| Compound | Space group | System | Method | Remark | Result | experiment |
|---|---|---|---|---|---|---|
| Pt3Hf | Pm-3m, cubic | lattice parameters set to CrPt3 values | DFT-PBEsol | - | Voigt-Reuss-Hill Poisson ratio ν_VRH 0.308; polycrystalline P-wave velocity 5.377 km s⁻¹; speed of sound (shear waves, polycrystal) 2.829 km s⁻¹; θD from elastic constants 387.2 K | - |
| SrGeF6 | Fm-3m | - | PBEsol+D3(BJ)-ATM | - | Voigt-Reuss-Hill Poisson ratio ν_VRH 0.334 | - |
| Be2Ge | Fm-3m, cubic | - | DFT (LDA) | - | Voigt-Reuss-Hill Poisson ratio ν_VRH 0.269; polycrystalline P-wave velocity 6.631 km s⁻¹; speed of sound (shear waves, polycrystal) 3.726 km s⁻¹; θD from elastic constants 533.3 K | - |
| Au3AsSe4 | P-43m, cubic | - | BEEF-vdW | - | Voigt-Reuss-Hill Poisson ratio ν_VRH 0.428; polycrystalline P-wave velocity 2.891 km s⁻¹; speed of sound (shear waves, polycrystal) 1.024 km s⁻¹; θD from elastic constants 114.9 K | - |
| TlVN2 | Fd-3m | - | DFT-HSE06 | - | Voigt-Reuss-Hill Poisson ratio ν_VRH 0.384; polycrystalline P-wave velocity 4.920 km s⁻¹; speed of sound (shear waves, polycrystal) 2.138 km s⁻¹; θD from elastic constants 278.9 K | - |
| Co2Si | Fm-3m | - | DFT-PBEsol | - | Voigt-Reuss-Hill Poisson ratio ν_VRH 0.399; polycrystalline P-wave velocity 6.207 km s⁻¹; speed of sound (shear waves, polycrystal) 2.546 km s⁻¹; θD from elastic constants 376.9 K | - |
| AlRhMnNb | F-43m, cubic | - | DFT-HSE06 | - | Voigt-Reuss-Hill Poisson ratio ν_VRH 0.245; polycrystalline P-wave velocity 7.032 km s⁻¹; speed of sound (shear waves, polycrystal) 4.086 km s⁻¹; θD from elastic constants 562.3 K | - |
| PdBa4 | Pm-3m, cubic | - | HISS | - | Voigt-Reuss-Hill Poisson ratio ν_VRH 0.262; polycrystalline P-wave velocity 2.486 km s⁻¹; speed of sound (shear waves, polycrystal) 1.413 km s⁻¹; θD from elastic constants 122.9 K | - |
| TiFe2In | P4/mmm | - | DFT-r2SCAN | doubtful: it relaxed to a cell whose proportions differ from the given one's by over 8% | Voigt-Reuss-Hill Poisson ratio ν_VRH 0.388; polycrystalline P-wave velocity 4.330 km s⁻¹; speed of sound (shear waves, polycrystal) 1.852 km s⁻¹; θD from elastic constants 251.4 K | - |
| Ta3Ni | Pm-3n | - | DFT-HSE06 | - | Voigt-Reuss-Hill Poisson ratio ν_VRH 0.294; polycrystalline P-wave velocity 4.788 km s⁻¹; speed of sound (shear waves, polycrystal) 2.585 km s⁻¹; θD from elastic constants 339.1 K | - |
| OsKO3 | Pm-3m, cubic | - | DFT-r2SCAN | - | Voigt-Reuss-Hill Poisson ratio ν_VRH 0.276; polycrystalline P-wave velocity 6.875 km s⁻¹; speed of sound (shear waves, polycrystal) 3.822 km s⁻¹; θD from elastic constants 558.2 K | - |
| Mg3CuN | Pm-3m | - | DFT-PBEsol | - | Voigt-Reuss-Hill Poisson ratio ν_VRH 0.238; polycrystalline P-wave velocity 6.689 km s⁻¹; speed of sound (shear waves, polycrystal) 3.920 km s⁻¹; θD from elastic constants 526.8 K | - |
| RhNb3 | Pm-3n, cubic | - | DFT-PBEsol | - | Voigt-Reuss-Hill Poisson ratio ν_VRH 0.316; polycrystalline P-wave velocity 6.002 km s⁻¹; speed of sound (shear waves, polycrystal) 3.113 km s⁻¹; θD from elastic constants 406.5 K | - |
| RhIrMnV | Pmmm, orthorhombic | - | DFT (LDA) | - | Voigt-Reuss-Hill Poisson ratio ν_VRH 0.260; polycrystalline P-wave velocity 6.207 km s⁻¹; speed of sound (shear waves, polycrystal) 3.537 km s⁻¹; θD from elastic constants 503.8 K | - |
| half-Heusler LiInGe | F-43m | - | DFT-PBEsol | - | Voigt-Reuss-Hill Poisson ratio ν_VRH 0.200; polycrystalline P-wave velocity 4.354 km s⁻¹; speed of sound (shear waves, polycrystal) 2.665 km s⁻¹; θD from elastic constants 318.9 K | - |
| rocksalt baria | - | - | N12 | - | Voigt-Reuss-Hill Poisson ratio ν_VRH 0.288; polycrystalline P-wave velocity 4.510 km s⁻¹; speed of sound (shear waves, polycrystal) 2.462 km s⁻¹; θD from elastic constants 297.3 K | Poisson's ratio = 0.297 (isotropic average of measured elastic constants), longitudinal speed of sound = 4.489 km/s (rock salt, 280 K, adiabatic, Hill average of single-crystal constants, ultrasonic pulse), transverse speed of sound = 2.43 km/s (rock salt, 298 K, adiabatic, Hill average of single-crystal constants, ultrasonic pulse), Debye temperature = 297 K (rock salt, 296 K, from elastic constants, Hill average of single-crystal constants) |
| BaTlO3 | Pm-3m | - | DFT-r2SCAN | - | Voigt-Reuss-Hill Poisson ratio ν_VRH 0.288; polycrystalline P-wave velocity 4.748 km s⁻¹; speed of sound (shear waves, polycrystal) 2.592 km s⁻¹; θD from elastic constants 342.7 K | - |
| Ti3Sn | Pm-3m | - | WC | - | Voigt-Reuss-Hill Poisson ratio ν_VRH 0.362 | - |
| W2Zr5 | R-3m, rhombohedral | - | DFT-PBEsol | - | Voigt-Reuss-Hill Poisson ratio ν_VRH 0.362; polycrystalline P-wave velocity 4.101 km s⁻¹; speed of sound (shear waves, polycrystal) 1.908 km s⁻¹; θD from elastic constants 236.2 K | - |
| MnWP2 | P63/mmc | - | DFT-PBEsol | - | Voigt-Reuss-Hill Poisson ratio ν_VRH 0.232; polycrystalline P-wave velocity 6.430 km s⁻¹; speed of sound (shear waves, polycrystal) 3.797 km s⁻¹; θD from elastic constants 530.5 K | - |
| barium metastannate | Pm-3m, cubic | external pressure of 12 GPa | DFT-PBEsol | - | Voigt-Reuss-Hill Poisson ratio ν_VRH 0.264; polycrystalline P-wave velocity 6.854 km s⁻¹; speed of sound (shear waves, polycrystal) 3.880 km s⁻¹; θD from elastic constants 544.7 K | BaSnO3 (Pm-3m) at ambient pressure: longitudinal speed of sound = 6.373 km/s (polycrystal, 95% dense, ultrasonic pulse-echo); BaSnO3 (cubic perovskite, Pm-3m) at ambient pressure: transverse speed of sound = 3333 m/s; BaSnO3 (cubic, Pm-3m) at ambient pressure: Poisson's ratio = 0.22 (ceramic, 298 K, about 95% dense, derived from measured E and G), Debye temperature = 522 K (ceramic, from elastic constants) |
| Ti3Ge | Pm-3n | - | SG4 | - | Voigt-Reuss-Hill Poisson ratio ν_VRH 0.304; polycrystalline P-wave velocity 6.103 km s⁻¹; speed of sound (shear waves, polycrystal) 3.235 km s⁻¹; θD from elastic constants 431.4 K | - |
| IrRbCs2O6 | Fm-3m, cubic | - | DFT-PBEsol | - | Voigt-Reuss-Hill Poisson ratio ν_VRH 0.328; polycrystalline P-wave velocity 3.219 km s⁻¹; speed of sound (shear waves, polycrystal) 1.628 km s⁻¹; θD from elastic constants 203.8 K | - |
| Ga2Se2S | R3m | - | r²SCAN+rVV10 | - | Voigt-Reuss-Hill Poisson ratio ν_VRH 0.275 | - |
| cesium hexabromotellurate(IV) | Fm-3m, cubic | lattice parameters set to Cs2TeI6 values | DFT-PBEsol | - | Voigt-Reuss-Hill Poisson ratio ν_VRH 0.179; polycrystalline P-wave velocity 1.133 km s⁻¹; speed of sound (shear waves, polycrystal) 0.708 km s⁻¹; θD from elastic constants 66.24 K | - |
| Ba4AsSe3 | Pm-3m, cubic | - | DFT-r2SCAN | - | Voigt-Reuss-Hill Poisson ratio ν_VRH 0.279; polycrystalline P-wave velocity 3.613 km s⁻¹; speed of sound (shear waves, polycrystal) 2.001 km s⁻¹; θD from elastic constants 199.5 K | - |
| rock-salt ZnO | Fm-3m | - | DFT (LDA) | - | Voigt-Reuss-Hill Poisson ratio ν_VRH 0.316; polycrystalline P-wave velocity 6.885 km s⁻¹; speed of sound (shear waves, polycrystal) 3.574 km s⁻¹; θD from elastic constants 564.8 K | ZnO (P63mc): Poisson's ratio = 0.35, longitudinal speed of sound = 6.37 km/s (303 K), Debye temperature = 419 K (298 K, from elastic constants, sound velocities); ZnO (wurtzite, P63mc): transverse speed of sound = 2.833 km/s (single crystal, 293 K, Hill average from single-crystal constants, ultrasonic pulse) |
| W2MoTa | Fm-3m, cubic | - | DFT-PBEsol | - | Voigt-Reuss-Hill Poisson ratio ν_VRH 0.308; polycrystalline P-wave velocity 5.201 km s⁻¹; speed of sound (shear waves, polycrystal) 2.737 km s⁻¹; θD from elastic constants 361.9 K | - |
| AlMn4W | F-43m, cubic | - | DFT-r2SCAN | doubtful | Voigt-Reuss-Hill Poisson ratio ν_VRH 0.364; polycrystalline P-wave velocity 5.700 km s⁻¹; speed of sound (shear waves, polycrystal) 2.635 km s⁻¹; θD from elastic constants 382.2 K | - |
| CuAg7 | Fm-3m, cubic | - | BEEF-vdW | - | Voigt-Reuss-Hill Poisson ratio ν_VRH 0.320; polycrystalline P-wave velocity 3.609 km s⁻¹; speed of sound (shear waves, polycrystal) 1.857 km s⁻¹; θD from elastic constants 236.8 K | - |
| rocksalt yttrium monoantimonide | - | - | DFT-r2SCAN | - | Voigt-Reuss-Hill Poisson ratio ν_VRH 0.241; polycrystalline P-wave velocity 4.472 km s⁻¹; speed of sound (shear waves, polycrystal) 2.611 km s⁻¹; θD from elastic constants 277.5 K | - |
| CdNi2Sc3 | P4/mmm, tetragonal | - | DFT-r2SCAN | - | Voigt-Reuss-Hill Poisson ratio ν_VRH 0.330; polycrystalline P-wave velocity 4.983 km s⁻¹; speed of sound (shear waves, polycrystal) 2.511 km s⁻¹; θD from elastic constants 322.0 K | - |